DFT results

formula; symmetry; case; experiment; theory; result
GeSiO4; P21; (001) surface, 21.1 Å film; -; revPBE+D3(BJ); valence band maximum below the vacuum level 7.95 eV
VWN2; Imm2; neutral W vacancy, 32-atom cell; -; r2SCAN+SOC; near-Fermi-level density of states (DOS, window half-width ≈ 0.4 eV) 0.282 states/eV per atom
Ta2O5; Cmmm; (110) surface, 7.3 Å film; bulk Ta2O5 (Amm2): band gap 4.0 eV (powder, diffuse reflectance); LDA; calculated direct gap E_g,dir 3.420 eV
PbSnGeSiO8; P2, monoclinic; -; -; PBEsol; volume per atom 10.5 A^3/atom